Computed values

Compound & Symmetry & System & Method & Result & experiment \\
\hline
Hf$_{5}$C$_{2}$Ge$_{2}$Sn & #160 & - & PET-MAD-S 1.6 (machine-learned potential) & lowest q = 0 optical phonon frequency ν$_{opt}$ (minus sign if imaginary) -47.46 cm^-1 & - \\
AlB$_{2}$N$_{3}$ & #8 & +2% biaxial strain in the (001) plane, other dimensions held & DFT (LDA) & theoretical lowest direct band-gap energy E$_{dir}$ 3.165 eV & - \\
HfOsIrAl & #216 & - & PET-OMAD-S+D3(BJ) (machine-learned potential) & cell volume per atom 15 A^3/atom & - \\
BaZrO$_{3}$ & #140 & +1.5% shear strain between [110] and [001] & r2SCAN+D3(BJ)-ATM & theoretical band gap 3.7 eV & unstrained BaZrO3 (cubic perovskite, Pm-3m): band gap 4.8 eV (powder, UV-visible spectroscopy) \\